{"formula": "ScAuGe", "sg": "P63mc", "case": "+0.5% uniaxial strain along [11-20]", "xc": "DFT (PBEsol)", "remark": "doubtful", "electrical resistivity at 300 K [micro-ohm cm]": 52.5, "measured": "unstrained ScAuGe (P63mc): resistivity = 60 μΩ cm (polycrystal, 300 K)"}
{"formula": "α-Ti", "case": "[1-100] axis strained by -2.4%, remaining dimensions unchanged", "xc": "DFT (PBEsol)", "electrical resistivity at 300 K [micro-ohm cm]": 48.2, "measured": "unstrained Ti (P63/mmc): resistivity = 43 μΩ cm (295 K, bulk pure metal)"}